DFT results

When monoclinic niobium titanium vanadium sulfide (Nb2TiVS8) in Cm (+3% (001) biaxial strain) is calculated with r²SCAN, the net spin moment is 0.19 μB per atom.

When tetragonal lead titanium oxide (PbTiO3) in P4mm is calculated with vdW-DF-cx, the mean atomic volume is 12.3 Å3/atom. In experiments on it, the volume is 12.67 Å³/atom (158 K, diffraction).

When tetragonal barium strontium hafnium oxide (BaSrHf2O6) in P4/mmm is calculated with PBE (remark: doubtful), the hole effective mass (harmonic mean over directions) is 1.214 m_e.

When tetragonal gallium aluminum antimonide (GaAlSb2) in P-4m2 is calculated with r²SCAN, the mean atomic volume is 29.2 Å3/atom.